{"compound": "SnPtS", "space_group": "Pca21", "method": "GGA-PBEsol", "remark": "doubtful", "directionally averaged hole effective mass (harmonic mean) [m₀]": 0.451}
{"compound": "SnRuNb6", "space_group": "Pm-3", "method": "r2SCAN meta-GGA", "V/N [Å^3/atom]": 17.8}
{"compound": "ZnCdHg2Te4", "space_group": "I-4", "method": "DFT-LDA", "remark": "without LO-TO splitting", "highest-frequency Γ mode without LO–TO splitting [cm-1]": 184}
{"compound": "InGeBi", "space_group": "Cm", "method": "SevenNet-0 (machine-learned potential)", "remark": "doubtful: it relaxed to a cell whose proportions differ from the given one's by over 8%", "V/N [Å^3/atom]": 27.3}
{"compound": "InScMgSi", "space_group": "Pmmm", "method": "GGA-PBEsol", "V/N [Å^3/atom]": 19.0}
{"compound": "Ti3Si", "space_group": "Pm-3n", "method": "SevenNet-0 (machine-learned potential)", "remark": "without LO-TO splitting", "highest-frequency Γ mode without LO–TO splitting [cm-1]": 281}
{"compound": "HgCdMgTe3", "space_group": "Cm", "method": "DFT-LDA", "formation energy per atom [eV per atom]": -0.44}
{"compound": "antiperovskite Sr3NSb", "space_group": "Pm-3m", "system": "-2% biaxial strain in the (001) plane", "method": "GAM", "strain-induced change in total energy [meV atom⁻¹]": 8.508, "mean biaxial stress (tension positive) [GPa]": -2.077}
{"compound": "Tl2NbIO6", "space_group": "R3m", "method": "DFT-LDA", "remark": "doubtful: it includes the strain energy of another functional's geometry", "alloy formation enthalpy from the R3m parent compounds TlIO3 and TlNbO3 [meV atom⁻¹]": 68.32}
{"compound": "Zn3S2Se", "space_group": "R3m", "method": "r2SCAN meta-GGA", "unit cell dimension a [Å]": 3.871, "unit-cell edge length c [Å]": 28.56, "volumetric mass density [g/cm^3]": 4.559, "mean nearest-neighbour distance [Å]": 2.350, "shortest bond length from Se to its first coordination sphere [Å]": 2.411, "distance from Se to its farthest first-shell neighbor [Å]": 2.455}
{"compound": "InGa2AlP4", "space_group": "P-42m", "method": "GFN1-xTB (tight binding)", "V/N [Å^3/atom]": 22.9}
{"compound": "Mo2Si2C", "space_group": "P63/mmc", "method": "HSE06 hybrid DFT", "remark": "doubtful: it includes the strain energy of another functional's geometry", "formation energy per atom [eV per atom]": -0.05}
{"compound": "PbSn2ZnS4", "space_group": "Cm", "system": "+1.5% biaxial strain in the (100) plane", "method": "PET-MAD-S 1.6 (machine-learned potential)", "V/N [Å^3/atom]": 26.1}
{"compound": "PSeBr", "space_group": "R3m", "method": "rev-vdW-DF2", "calculated minimum direct band gap [eV]": 0.966}
{"compound": "δ-AuSn", "space_group": "P63/mmc", "method": "DFT-LDA", "V/N [Å^3/atom]": 22.0, "experiment": "volume = 22.35 Å³/atom (diffraction)"}
{"compound": "Zn4TeSeCl4", "space_group": "C2/m", "method": "r2SCAN+D3(BJ)", "density of states N(E) averaged over approximately EF ± 0.4 eV [states/eV per atom]": 0.073}
{"compound": "FeGeN2", "space_group": "P63/mmc", "method": "DFT-LDA", "remark": "doubtful: it includes the strain energy of another functional's geometry", "formation energy per atom [eV per atom]": 0.00}
{"compound": "calcium indium oxide (CaIn2O4)", "space_group": "P21/m", "method": "M05", "calculated band gap [eV]": 4.40, "experiment": "CaIn2O4 (orthorhombic, Pnma): band gap = 3.88 eV (powder, diffuse reflectance)"}
{"compound": "Sn3CuSr2", "space_group": "Cm", "method": "MACE-MPA-0 (machine-learned potential)", "remark": "without LO-TO splitting", "highest-frequency Γ mode without LO–TO splitting [cm-1]": 147}
{"compound": "MgCa3As2N6", "space_group": "P1", "method": "r2SCAN+D4", "conduction-band effective mass [m₀]": 0.35}
{"compound": "RhMnTe", "space_group": "F-43m", "method": "DFT-LDA", "minimum optical phonon frequency ω_min at the Γ point (imaginary modes negative) [cm-1]": 171.7}
{"compound": "IrSr2H5", "space_group": "I4mm", "method": "RPA@r2SCAN", "formation energy per atom [eV per atom]": -0.62}
{"compound": "NbTa5C3", "space_group": "P3m1", "method": "DFT-LDA", "density of states N(E) averaged over approximately EF ± 0.2 eV [states/eV per atom]": 0.252}
{"compound": "Al4Ga2N3As3", "space_group": "Pmm2", "method": "HSE06 hybrid DFT", "remark": "doubtful", "calculated minimum direct band gap [eV]": 0.392}
{"compound": "Ge3Si4C7", "space_group": "R3m", "method": "GGA-PBEsol", "compression modulus [GPa]": 206}
{"compound": "methane (CH4)", "space_group": "I-43m", "method": "SevenNet-0+D3(BJ) (machine-learned potential)", "V/N [Å^3/atom]": 8.2}
{"compound": "hafnium(IV) selenide (HfSe2)", "space_group": "Pbca", "method": "GGA-PBEsol", "minimum optical phonon frequency ω_min at the Γ point (imaginary modes negative) [cm-1]": 44.83}
{"compound": "Hf3NbN4", "space_group": "I4/mmm", "method": "HSE06 hybrid DFT", "density of states N(E) averaged over approximately EF ± 0.2 eV [states/eV per atom]": 0.326}
{"compound": "hafnium digermanide (HfGe2)", "space_group": "Fddd", "method": "SOGGA", "formation energy per atom [eV per atom]": -0.61}
{"compound": "MoZrSe3Te", "space_group": "P3m1", "system": "+0.5% biaxial strain in the (0001) plane", "method": "HSE06 hybrid DFT", "calculated band gap [eV]": 0.00}
{"compound": "HgCd2SeS2", "space_group": "Imm2", "method": "r2SCAN meta-GGA", "V/N [Å^3/atom]": 26.7}
{"compound": "PbGe3", "space_group": "R-3m", "method": "r2SCAN meta-GGA", "formation energy per atom [eV per atom]": 0.16}